Simulation summary

At the DFT (r2SCAN) level, CuAu2BiIn in P3m1, #156 shows a V/N of 21.1 Å^3/atom.

According to DFT-LDA, Ni5Sn in Cmmm, #65 has a formation energy per atom of -0.07 eV per atom.

According to SOGGA, TiCu in Pmmm, #47 (constrained to the TiIr lattice) has a DOS within ~0.4 eV of EF of 1.233 states/eV per atom, a spin polarisation in the vicinity of the Fermi level of 7.89 % and a largest local spin magnetic moment μ_spin of 0.572 Bohr magnetons.

At the DFT (r2SCAN) level, B1 ZrN shows a V/N of 12.1 Å^3/atom. As measured, it has a volume of 11.99 Å³/atom (diffraction).